With LDA, we obtain for InAu₃Se₂ (Pmmm) an energy of formation of 0.3 eV/atom. Calculations on orthorhombic FeS₂ (+1% biaxial strain in the (001) plane) with HSE06 yield a theoretical smallest direct gap of 2.737 eV. With PBE, we obtain for InP (+3.6% shear strain between [110] and [001]) a mean distance to the nearest neighbour of 2.565 Å, a shortest distance from P to its first shell of neighbours of 2.565 Å and a longest distance from P to its first shell of neighbours of 2.597 Å. Calculations on CdTeMoO6 (P-421m) (-1.5% biaxial strain in the (001) plane) with rev-vdW-DF2 yield a hole mass (harmonic mean over directions) of 1.808 m_e, an energy relative to the unstrained cell of 3.875 meV/atom and a mean in-plane stress, positive in tension of -2.740 GPa. With PBEsol, we obtain for Pb₂B₂O₅ (P1̄) a theoretical smallest direct gap of 2.792 eV. Calculations on Fe₃Co₅Pt₈ (Amm2) with EAM (force field) yield a volume of 13 Å³/atom. With PET-OMat-S (machine-learned potential), we obtain for BaTiO₃ (C222₁) (+1.5% uniaxial strain along [001]) an energy relative to the unstrained cell of 2.117 meV/atom and a uniaxial stress, positive in tension of 3.223 GPa. With PBEsol, we obtain for ordered Hf₀.₈Ti₀.₂O₂ (C2/m) (remark: doubtful) a mean electron mass of 2.22 m_e. Calculations on Ca₃WO₆ (P2₁/c) (-0.8% biaxial strain in the (001) plane) with PBE yield a volume of 13 Å³/atom. Experiment gives unstrained Ca3WO6 (P21/c) a volume of 12.91 Å³/atom (diffraction). Calculations on fluorite-type Al₂Cu with PBE yield a volume of 16 Å³/atom. As measured, Al2Cu (I4/mcm) has a volume of 14.96 Å³/atom (diffraction). With PET-MAD-S 1.6 (machine-learned potential), we obtain for CuBi (P6₃/mmc) (+3.6% uniaxial strain along [1-100], other dimensions held) an energy relative to the unstrained cell of 9.423 meV/atom and a uniaxial stress, positive in tension of 3.816 GPa. Calculations on HfZrC2 (R-3m) (-3.6% biaxial strain in the (0001) plane, other dimensions held) with PBEsol yield a mean distance to the nearest neighbour of 2.258 Å, a shortest distance from Hf to its first shell of neighbours of 2.252 Å and a longest distance from Hf to its first shell of neighbours of 2.252 Å. With SevenNet-0 (machine-learned potential), we obtain for Hf₂CoCu (P4/mmm) a shear modulus (Hill average) of 21.38 GPa, a Young's modulus (Hill average) of 61.03 GPa, an elastic constant C11 of 185.3 GPa, an elastic constant C12 of 109.7 GPa, an elastic constant C13 of 125.6 GPa and an elastic constant C33 of 163.7 GPa. With PBE, we obtain for cubic GeTe (Fm3̄m) a volume of 28 Å³/atom. When it is measured, the volume is 27.16 Å³/atom (diffraction). Calculations on In₄AsN₃ (P4̄3m) (+2.25% uniaxial strain along [111], other dimensions held) with PBE (remark: without LO-TO splitting) yield a top optical phonon of 438 cm-1. With PBEsol, we obtain for ZnBi (Pbca) (+1.6% biaxial strain in the (001) plane, other dimensions held) a mean distance to the nearest neighbour of 2.706 Å, a shortest distance from Bi to its first shell of neighbours of 2.759 Å and a longest distance from Bi to its first shell of neighbours of 3.025 Å.